Calculated properties

optB88-vdW run on trigonal NbS3TeTi in No. 156 finished: N(E) within ~0.2 eV of E_F = 0.743 states/eV per atom
WC+SOC run on WGa3 in Pmm2 finished: N(E) within ~0.2 eV of E_F = 0.376 states/eV per atom, average band velocity magnitude at E_F = 5.103 10⁵ m/s
AM05 run on cubic AuHfInIr in No. 216, same cell size and shape as HfIrCuIn finished: N(E) within ~0.2 eV of E_F = 0.510 states/eV per atom, average band velocity magnitude at E_F = 5.423 10⁵ m/s
r²SCAN run on tetragonal Ga2La3 in No. 139, (001) in-plane biaxial strain of +3%, no out-of-plane cell relaxation finished: N(E) within ~0.2 eV of E_F = 1.232 states/eV per atom, energy relative to the unstrained structure = 13.86 meV atom⁻¹, mean in-plane stress σ_∥ (positive = tensile) = 2.377 GPa
r²SCAN run on rhombohedral CaPd2Sn in No. 166, under uniaxial strain of +1.5% in the [1-100] direction finished: N(E) within ~0.2 eV of E_F = 0.474 states/eV per atom, average band velocity magnitude at E_F = 7.439 10⁵ m/s, energy relative to the unstrained structure = 1.615 meV atom⁻¹, σ (uniaxial, tension positive) = 1.583 GPa
r2SCAN+SOC run on tetragonal Au2CuPd5 in No. 139 (remark: doubtful) finished: N(E) within ~0.2 eV of E_F = 0.826 states/eV per atom
vdW-DF-cx run on Ti2N in P-3m1 finished: N(E) within ~0.2 eV of E_F = 1.059 states/eV per atom, average band velocity magnitude at E_F = 2.147 10⁵ m/s
LDA run on Ti2NbGa in Fm-3m finished: N(E) within ~0.2 eV of E_F = 0.791 states/eV per atom, average band velocity magnitude at E_F = 3.852 10⁵ m/s
HSE06 run on cubic AuIn2Pd in No. 225 finished: N(E) within ~0.2 eV of E_F = 0.189 states/eV per atom, average band velocity magnitude at E_F = 14.81 10⁵ m/s
r²SCAN run on hexagonal Rh3Ru in No. 194 finished: N(E) within ~0.2 eV of E_F = 1.380 states/eV per atom
PBEsol+SOC run on tetragonal AgInSn in No. 107 (remark: doubtful) finished: N(E) within ~0.2 eV of E_F = 0.515 states/eV per atom, average band velocity magnitude at E_F = 9.440 10⁵ m/s
GGA-PBEsol run on cubic Ca3MgN in No. 221, same cell size and shape as Sr3MgN finished: N(E) within ~0.2 eV of E_F = 0.730 states/eV per atom, polarization-averaged intraband plasma energy = 3.175 eV, direction-averaged resistivity scaling figure of merit (ρ_0λ) = 20.11 10⁻¹⁶ Ω m²
MS-PBEl run on cubic Cu2GaZr in No. 225 finished: N(E) within ~0.2 eV of E_F = 0.285 states/eV per atom, average band velocity magnitude at E_F = 7.824 10⁵ m/s
HSE06 run on Hf3TiP4 in P3m1, at 5 GPa finished: N(E) within ~0.2 eV of E_F = 0.197 states/eV per atom
HSE06 run on orthorhombic MoSiW2 in No. 40 (remark: doubtful) finished: N(E) within ~0.2 eV of E_F = 0.322 states/eV per atom
LDA run on tetragonal Au2CaMg in No. 123 finished: N(E) within ~0.2 eV of E_F = 0.405 states/eV per atom, average band velocity magnitude at E_F = 7.972 10⁵ m/s
r2SCAN+rVV10 run on hexagonal OY3 in No. 182 finished: N(E) within ~0.2 eV of E_F = 1.196 states/eV per atom
GGA-PBEsol run on orthorhombic AgAu in No. 59 finished: N(E) within ~0.2 eV of E_F = 0.255 states/eV per atom, average band velocity magnitude at E_F = 11.31 10⁵ m/s, polarization-averaged intraband plasma energy = 8.317 eV, direction-averaged resistivity scaling figure of merit (ρ_0λ) = 8.892 10⁻¹⁶ Ω m² [experiment: Au0.5Ag0.5 (alloy, Fm-3m): plasma energy = 9.02 eV (film, Drude term of a Drude plus two-critical-point model)]
r²SCAN run on monoclinic C3Ge2Si3 in No. 6 finished: N(E) within ~0.2 eV of E_F = 0.162 states/eV per atom
WC run on rhombohedral AuInPd in No. 166 finished: N(E) within ~0.2 eV of E_F = 0.353 states/eV per atom
LAK run on orthorhombic Nb3Ta2W in No. 38 finished: N(E) within ~0.2 eV of E_F = 1.103 states/eV per atom
r²SCAN run on HfAu6Ga in P4/mmm finished: N(E) within ~0.2 eV of E_F = 0.360 states/eV per atom
HSE03 run on orthorhombic AgPd2Sr2 in No. 71, +0.75% shear deformation between [010] and [100] finished: N(E) within ~0.2 eV of E_F = 0.286 states/eV per atom, energy relative to the unstrained structure = 0.144 meV atom⁻¹, σ_shear = 0.247 GPa
r²SCAN run on tetragonal FeMnRu4V2 in No. 139 finished: N(E) within ~0.2 eV of E_F = 0.651 states/eV per atom, spin polarization ratio near the Fermi energy = 8.00 %, largest on-site spin moment = 3.541 Bohr magnetons